Calculated properties

Compound; Space group; System; Theory; Calculated band gap [eV]; measured
SrZn2N2; P-3m1, no. 164; -; LDA; 0.61; band gap = 1.6 eV (powder)
ordered Ga0.5Al0.5N; P4/mmm, no. 123; -; PBE0@PBE; 3.08; -
marcasite-type iron diselenide; Pnnm, no. 58; -1% strain applied along the [001] axis; HSEsol; 1.41; unstrained FeSe2 (orthorhombic, Pnnm): band gap = 1.0 eV
Hf2ZrC3; P-3m1, no. 164; -; rev-vdW-DF2; 0.00; -